Calculated properties

Calculations on CsI2 (space group C2/m) with DFT-HSE06 yield a lowest q = 0 optical phonon frequency ν$_{opt}$ (minus sign if imaginary) of 11.52 1/cm.
Calculations on ordered Ca$_{0.5}$Sr$_{0.5}$I$_{0.5}$Cl$_{1.5}$ (space group #160) with DFT-PBEsol (remark: doubtful) yield a CBM effective mass of 0.39 m0.
Calculations on ordered BaHf$_{0.5}$Zr$_{0.5}$O$_3$ (space group #123) (biaxially strained by -2.4% in the (001) plane) with DFT-r2SCAN yield an atomic volume of 14.2 Å^3/atom.
With DFT-PBEsol, we obtain for Ag3 Pt2 (space group #71) an atomic volume of 15.9 Å^3/atom.
With DFT-r2SCAN, we obtain for Mo2Sn3Pb (space group Fmm2) a ΔE$_f$ of 0.15 eV/atom.
With HSE06+D3(BJ), we obtain for HfZrTiTeS5 (space group P1) a hole eff. mass (directional harmonic avg.) of 0.385 m0 and an enthalpy of mixing ΔH$_{mix}$ from the R3 end members HfZrTiS$_6$ and HfZrTiTe$_6$ of 16.23 meV/atom.
Calculations on Mg1 Na2 Sn1 Te4 (space group #82) (fixed MgAg$_2$SnTe$_4$ cell) with DFT-PBEsol yield a lowest q = 0 optical phonon frequency ν$_{opt}$ (minus sign if imaginary) of -41.29 1/cm.
Calculations on ordered Hg$_{0.5}$Zn$_{0.5}$S$_{0.5}$Se$_{0.5}$ (space group #156) (biaxially strained by +2% in the (0001) plane) with DFT-HSE06 yield a calculated minimum vertical band gap of 0.849 eV.
Calculations on Sb2S3 (space group P21/c) (-0.8% biaxial strain in the (010) plane) with rVV10 yield a calculated minimum vertical band gap of 1.291 eV. Experiment gives unstrained Sb2S3 (Pnma) a smallest direct gap of 1.72 eV (single crystal, direct, optical absorption).
Calculations on Cl2 Fr2 I3 Nb1 Se1 (space group #8) with DFT-HSE06 (remark: doubtful: it includes the strain energy of another functional's geometry) yield an enthalpy of mixing ΔH$_{mix}$ from the I4mm end members Fr$_2$NbSeCl$_5$ and Fr$_2$NbSeI$_5$ of 14.60 meV/atom.
Calculations on Te2 Tl1 Y1 (space group #160) (fixed TlBiTe$_2$ cell) with DFT-r2SCAN yield a lowest q = 0 optical phonon frequency ν$_{opt}$ (minus sign if imaginary) of 39.77 1/cm.
With optB88-vdW, we obtain for magnesium nitride (space group #167) an atomic volume of 12.5 Å^3/atom.
Calculations on fluorite-type Al$_2$Cu with PET-OMAD-S (machine-learned potential) yield a modulus of rigidity (Hill average) of 53.57 GPa, an isotropic Young's modulus in the Voigt–Reuss–Hill (VRH) scheme of 136.1 GPa, a ΔE (vs. I4/mcm phase) of -4.61 meV/atom, a ν$_H$ of 0.271, a longitudinal wave speed c$_L$ in a polycrystal of 6.406 km/s and a polycrystalline shear wave velocity of 3.592 km/s. As measured, Al2Cu (I4/mcm) has a shear modulus of 41.4 GPa (4.2 K, ultrasonic pulse-echo) and a Poisson's ratio of 0.34. As measured, Al2Cu (theta phase, I4/mcm) has a Young's modulus of 109.9 GPa (4.2 K, pulse-echo-overlap ultrasound).
With DFT-r2SCAN, we obtain for Ta3Nb3As3Sb2P (space group C2) an atomic volume of 18.5 Å^3/atom.
Calculations on NaBa2SbO (space group P4/mmm) with DFT-PBEsol yield an atomic volume of 27.9 Å^3/atom.
Calculations on Tl2BaSn2Te4 (space group C2/m) (+1.5% uniaxial strain along [010]) with r²SCAN+rVV10 yield a calculated band gap of 0.59 eV.